Simulation summary

Formula & Space group & measured & Theory & Result \\
\hline
C$_{16}$H$_8$I$_2$N$_2$O$_2$ & P2$_1$/c & C16H8I2N2O2 (P21/c): optical gap 1.68 eV (film, 20 nm, UV-vis absorption) & r²SCAN+rVV10 & calculated E$_{gap}$ 0.99 eV \\
Zr$_5$Si$_3$Sb & P6$_3$/mcm & - & r2SCAN & average volume of zirconium atoms by Bader partitioning 15.7 Å³; average volume of silicon atoms by Bader partitioning 24.5 Å³; average volume of antimony atoms by Bader partitioning 23.9 Å³ \\